Computed values

Ca3AlN3 [Cmcm, no. 63] | SevenNet-l3i5 (machine-learned potential) | shear modulus (Hill average): 39.62 GPa | Young's modulus (Hill average): 101.6 GPa | Poisson's ratio (Hill average): 0.282 | longitudinal speed of sound in a polycrystal: 6.809 km/s | transverse speed of sound in a polycrystal: 3.751 km/s | elastic Debye temperature: 494.5 K
MgLu2S3 [P-3m1, no. 164] | PET-OMat-S (machine-learned potential) | shear modulus (Hill average): 47.95 GPa | Young's modulus (Hill average): 121.9 GPa | elastic constant C11: 144.6 GPa | elastic constant C12: 57.41 GPa | elastic constant C13: 63.64 GPa | elastic constant C33: 138.6 GPa
Co5Pt2Ni [R3m, no. 160] | PET-OMat-S (machine-learned potential) | shear modulus (Hill average): 100.6 GPa | Young's modulus (Hill average): 260.0 GPa | elastic constant C11: 386.3 GPa | elastic constant C12: 148.0 GPa | elastic constant C13: 112.0 GPa | elastic constant C33: 364.8 GPa
PbGe13Si2 [P3m1] | PET-OMAD-S (machine-learned potential) | shear modulus (Hill average): 33.91 GPa | Young's modulus (Hill average): 85.82 GPa | elastic constant C11: 108.5 GPa | elastic constant C12: 38.06 GPa | elastic constant C13: 32.90 GPa | elastic constant C33: 124.8 GPa
Zr5Tl [Amm2] | PET-OMat-S (machine-learned potential) | shear modulus (Hill average): 34.18 GPa | Young's modulus (Hill average): 91.19 GPa | energy relative to the Cmmm structure: 43.34 meV/atom | Poisson's ratio (Hill average): 0.334 | longitudinal speed of sound in a polycrystal: 4.171 km/s | transverse speed of sound in a polycrystal: 2.082 km/s
Zr3Sn [P63/mmc, no. 194] | MACE-MPA-0 (machine-learned potential) (remark: doubtful: the cell is unstable against strain in DFT) | shear modulus (Hill average): 18.67 GPa | Young's modulus (Hill average): 53.10 GPa | elastic constant C11: 132.4 GPa | elastic constant C12: 127.0 GPa | elastic constant C13: 73.12 GPa | elastic constant C33: 215.0 GPa
GaAl4BSb6 [P3m1] | PBEsol | shear modulus (Hill average): 30.35 GPa | Young's modulus (Hill average): 77.34 GPa | elastic constant C11: 98.57 GPa | elastic constant C12: 36.80 GPa | elastic constant C13: 31.43 GPa | elastic constant C33: 118.2 GPa
Cd3MgO [Pm-3m, no. 221] | MACE-MPA-0 (machine-learned potential) | shear modulus (Hill average): 80.55 GPa | Young's modulus (Hill average): 208.9 GPa | elastic constant C11: 386.9 GPa | elastic constant C12: 63.89 GPa | elastic constant C44: 48.52 GPa | Poisson's ratio (Hill average): 0.297
Hg2Zn2S3Se [R3m] | Stillinger-Weber (force field) | shear modulus (Hill average): 29.16 GPa | Young's modulus (Hill average): 77.50 GPa | elastic constant C11: 115.6 GPa | elastic constant C12: 55.67 GPa | elastic constant C13: 52.91 GPa | elastic constant C33: 126.3 GPa
In4GaYN6 [P3, no. 143] | SevenNet-l3i5+D3(BJ) (machine-learned potential) | shear modulus (Hill average): 47.32 GPa | Young's modulus (Hill average): 127.0 GPa | elastic constant C11: 202.7 GPa | elastic constant C12: 114.6 GPa | elastic constant C13: 93.67 GPa | elastic constant C33: 198.2 GPa
MgBeSe2 [I-42d, no. 122] | PET-OMat-S (machine-learned potential) | shear modulus (Hill average): 28.11 GPa | Young's modulus (Hill average): 72.43 GPa | elastic constant C11: 89.15 GPa | elastic constant C12: 43.65 GPa | elastic constant C13: 44.49 GPa | elastic constant C33: 71.80 GPa
Cd4Sn2SeTe5 [P3m1, no. 156] | MACE-MPA-0 (machine-learned potential) | shear modulus (Hill average): 16.95 GPa | Young's modulus (Hill average): 45.04 GPa | elastic constant C11: 66.48 GPa | elastic constant C12: 33.80 GPa | elastic constant C13: 32.63 GPa | elastic constant C33: 63.41 GPa
Sc2Pd2Ge3 [Cmcm, no. 63] | PET-OMat-S (machine-learned potential) | shear modulus (Hill average): 41.18 GPa | Young's modulus (Hill average): 109.5 GPa | Poisson's ratio (Hill average): 0.329 | longitudinal speed of sound in a polycrystal: 4.849 km/s | transverse speed of sound in a polycrystal: 2.447 km/s | elastic Debye temperature: 311.9 K
HfPd2CoSi4 [Pm] | PET-OMat-S (machine-learned potential) (remark: doubtful: it relaxed to a cell whose proportions differ from the given one's by over 8%) | shear modulus (Hill average): 40.71 GPa | Young's modulus (Hill average): 111.1 GPa | Poisson's ratio (Hill average): 0.364 | longitudinal speed of sound in a polycrystal: 4.934 km/s | transverse speed of sound in a polycrystal: 2.279 km/s | elastic Debye temperature: 310.6 K
BaSbTe2F [P4/mmm] | PET-MAD-S 1.6 (machine-learned potential) | shear modulus (Hill average): 23.51 GPa | Young's modulus (Hill average): 60.48 GPa | elastic constant C11: 102.8 GPa | elastic constant C12: 23.22 GPa | elastic constant C13: 14.01 GPa | elastic constant C33: 116.9 GPa
rock-salt gallium phosphide [Fm-3m, no. 225] | GFN1-xTB (tight binding) | shear modulus (Hill average): 35.42 GPa | Young's modulus (Hill average): 92.66 GPa | elastic constant C11: 140.3 GPa | elastic constant C12: 50.64 GPa | elastic constant C44: 30.24 GPa | Poisson's ratio (Hill average): 0.308 [expt.: GaP (F-43m): shear modulus 55.3 GPa (isotropic average of measured elastic constants), Young's modulus 142 GPa, Poisson's ratio 0.305 (298 K)]
Mg2AuCu3 [R-3m, no. 166] | PET-OMat-S (machine-learned potential) | shear modulus (Hill average): 33.35 GPa | Young's modulus (Hill average): 89.15 GPa | elastic constant C11: 139.2 GPa | elastic constant C12: 68.37 GPa | elastic constant C13: 63.55 GPa | elastic constant C33: 149.0 GPa
Ti3VN4 [Cmmm] | PET-OMAD-S (machine-learned potential) | shear modulus (Hill average): 155.8 GPa | Young's modulus (Hill average): 393.1 GPa | Poisson's ratio (Hill average): 0.262 | longitudinal speed of sound in a polycrystal: 9.178 km/s | transverse speed of sound in a polycrystal: 5.213 km/s | elastic Debye temperature: 827.3 K
baddeleyite titanium dioxide | PET-OMAD-S (machine-learned potential) | shear modulus (Hill average): 99.68 GPa | Young's modulus (Hill average): 256.3 GPa | Poisson's ratio (Hill average): 0.285 | longitudinal speed of sound in a polycrystal: 8.462 km/s | transverse speed of sound in a polycrystal: 4.636 km/s | elastic Debye temperature: 725.8 K [expt.: TiO2 (P42/mnm): transverse speed of sound 5.14 km/s (Voigt-Reuss-Hill average of measured elastic constants); TiO2 (phase not stated): shear modulus 111.5 GPa (ceramic, pore-free), Debye temperature 760 K (limit as T approaches 0 K); TiO2 (rutile, P42/mnm): Poisson's ratio 0.28, longitudinal speed of sound 9.21 km/s; TiO2 (tetragonal): Young's modulus 283 GPa]
Fe7Co2Al3 [Cm, no. 8] | EAM (force field) | shear modulus (Hill average): 71.31 GPa | Young's modulus (Hill average): 183.2 GPa | energy relative to the Immm order with 67% unlike pairs: -11.49 meV/atom | Poisson's ratio (Hill average): 0.285 | longitudinal speed of sound in a polycrystal: 5.994 km/s | transverse speed of sound in a polycrystal: 3.289 km/s
KSnS2 [R-3m, no. 166] | PET-OMAD-S (machine-learned potential) | shear modulus (Hill average): 16.13 GPa | Young's modulus (Hill average): 42.56 GPa | elastic constant C11: 56.98 GPa | elastic constant C12: 29.26 GPa | elastic constant C13: 28.86 GPa | elastic constant C33: 65.42 GPa
Mo3Si4Ge2 [C2, no. 5] | PET-OMAD-S (machine-learned potential) | shear modulus (Hill average): 123.9 GPa | Young's modulus (Hill average): 306.1 GPa | Poisson's ratio (Hill average): 0.235 | longitudinal speed of sound in a polycrystal: 6.990 km/s | transverse speed of sound in a polycrystal: 4.114 km/s | elastic Debye temperature: 566.7 K
Hf5CoZn4 [P4/mmm, no. 123] | PET-OMat-S (machine-learned potential) | shear modulus (Hill average): 33.47 GPa | Young's modulus (Hill average): 91.92 GPa | elastic constant C11: 157.8 GPa | elastic constant C12: 102.3 GPa | elastic constant C13: 106.8 GPa | elastic constant C33: 141.4 GPa
Na2MgH4 [I4/mmm] | PET-OMat-S (machine-learned potential) | shear modulus (Hill average): 21.67 GPa | Young's modulus (Hill average): 52.65 GPa | elastic constant C11: 57.50 GPa | elastic constant C12: 13.80 GPa | elastic constant C13: 19.50 GPa | elastic constant C33: 56.34 GPa